DFT results

| crystal | symmetry | system | theory | remark | result | expt. |
|---|---|---|---|---|---|---|
| NbSn2 intermetallic | Fddd, no. 70 | 3 GPa | r2SCAN | - | volume 21.9 Å³ per atom | NbSn2 (Fddd) at ambient pressure: volume 22.12 Å³/atom (diffraction) |
| In3AlSb2As2 | P3m1, no. 156 | - | PBE0 | - | volume 30.1 Å³ per atom | - |
| Ag2InGaS4 (silver indium gallium sulfide) | I-42m, no. 121 | - | HSE06 | - | theoretical band gap 1.58 eV | - |
| C8H6BrN3O2 | P-1 | at 2 GPa | HSE06+D3(BJ) | - | theoretical band gap 3.56 eV | - |
| V2MoSe6 (vanadium molybdenum selenide) | P-6m2, no. 187 | +2% uniaxial deformation along [11-20] | r2SCAN+rVV10 | - | volume 21.5 Å³ per atom | - |
| RaBi2O6 | P-31m | - | PBEsol | without LO-TO splitting | highest zone-center phonon 552 cm⁻¹ | - |
| LuPt2Ni | P4/mmm | - | PBEsol | - | elastic constant C12 149.0 GPa; elastic constant C13 149.0 GPa; elastic constant C33 280.2 GPa; elastic constant C44 103.5 GPa; largest spin moment on one atom 0.322 μB; Poisson's ratio (Hill average) 0.301 | - |
| Cu7Cd intermetallic | Fm-3m, no. 225 | - | r2SCAN-L | - | volume 12.8 Å³ per atom | - |
| MnAl6Si2 (manganese aluminum silicide) | P-62m, no. 189 | - | r2SCAN+SOC | - | density of states within about 0.2 eV of the Fermi level 0.282 states/eV per atom | - |
| Sc2CrNi9 intermetallic | P4/mmm, no. 123 | +0.5% uniaxial deformation along [001] | PBEsol+DMFT | - | largest lasting moment of a d shell in the paramagnet 1.672 μB; largest instantaneous moment of a d shell 2.614 μB; mass enhancement of the quasiparticles 2.314 | - |
| Ga5As2Sb3 | I-4m2, no. 119 | ε = +2.4% along [110], all other strain components zero | GAM | - | energy relative to the unstrained cell 3.216 meV/atom; uniaxial stress, positive in tension 1.711 GPa | - |
| Hf4SnS7Se3 | P3m1, no. 156 | +0.8% uniaxial deformation along [11-20] | HSE06+D3 | - | theoretical band gap 1.29 eV | - |
| C5RuSe5 | C2/c | - | r2SCAN+rVV10 | - | density 3.310 g/cm³; mean distance to the nearest neighbour 1.704 Å; lattice constant a 13.59 Å; lattice constant b 7.810 Å; lattice constant c 11.62 Å; β of the conventional cell 115.2 ° | - |
| FeCo2B (iron cobalt boride) | Pnma, no. 62 | biaxially strained by -1.2% in the (010) plane | PBEsol+DMFT | - | largest lasting moment of a d shell in the paramagnet 1.775 μB; largest instantaneous moment of a d shell 2.333 μB | - |
| W2IrCo2Si4 | P3m1 | - | PET-OMat-S (machine-learned potential) | - | volume 14.9 Å³ per atom | - |
| Co6BGa2 | P-62m, no. 189 | ferromagnetic order | MS-B86bl | doubtful: it includes the strain energy of another functional's geometry | formation energy -0.14 eV per atom | - |
| Sc3Sn intermetallic | Pm-3m, no. 221 | - | GW (G0W0@PBEsol) | - | theoretical band gap 0.00 eV | - |
| LiCaH3 (lithium calcium hydride) | Pm-3m, no. 221 | - | PBEsol | - | lowest optical phonon at the zone centre (negative if imaginary) 277.3 cm⁻¹; mean electronic relative permittivity 5.472; long-wavelength refractive index (mean over directions) 2.339; birefringence (extraordinary less ordinary index) 0.000 | - |
| C16H24B2P2 | P-1, no. 2 | 2 GPa | HSE06+D3(BJ) | - | theoretical band gap 4.79 eV | - |
| InAu2Sb (indium gold antimonide) | P4/mmm, no. 123 | - | optB88-vdW | without LO-TO splitting | highest zone-center phonon 136 cm⁻¹ | - |
| perfluoromethane phase II | - | 1 GPa | HSE06+D3 | - | volume 12.1 Å³ per atom | CF4 (C2/c) at ambient pressure: volume 13.28 Å³/atom (diffraction) |
| CuCNO | P63mc, no. 186 | - | PBEsol | - | refractive index at 193 nm 1.424; extinction coefficient at 193 nm 1.003; long-wavelength refractive index (mean over directions) 2.066 | - |
| Pt3Ni2 intermetallic | P-1, no. 2 | ferromagnetic order | PBEsol | - | theoretical band gap 0.00 eV | - |
| Rb2UBr6 (rubidium uranium bromide) | Fm-3m, no. 225 | - | r2SCAN | doubtful | density of states within about 0.2 eV of the Fermi level 0.918 states/eV per atom; spin polarisation near the Fermi level 100 % | - |